Calculated properties

InAl2As3 in Cc
functional: TASK
calculated bandgap: 2.5 eV

Ag2ZnSnTe4 in I-4
functional: HSE06
calculated bandgap: 0.9 eV

Bi2InO4F in C2/m
functional: HSE06
calculated bandgap: 3.5 eV

LiNiNbO4 in P4122
functional: HSE06
calculated bandgap: 4.7 eV

α-PbO2-type SnO2 in Pbcn
functional: HSE06
calculated bandgap: 3.2 eV
measured: SnO2 (Pbcn): band gap 3.74 eV (film, optical transmission)

alpha-Y2TiO5
functional: r²SCANh
calculated bandgap: 4.9 eV

gamma-Ca2SiO4 in Pnma
functional: evGW0
calculated bandgap: 7.6 eV

scheelite-type CaMoO4, no spin
functional: r²SCAN0
calculated bandgap: 6.2 eV
measured: CaMoO4 (tetragonal scheelite, I41/a): band gap 3.79 eV (powder, UV-vis diffuse reflectance)

CdGaAsS in R3m
functional: HSE06
calculated bandgap: 1.4 eV

Ba5Si8O21 in C2/c
functional: r²SCAN0
calculated bandgap: 7.4 eV

Sc3GaO6 in Ia-3
functional: HSE06
calculated bandgap: 4.4 eV

Sr2CaO3 in Fddd
functional: HSE06
calculated bandgap: 4.9 eV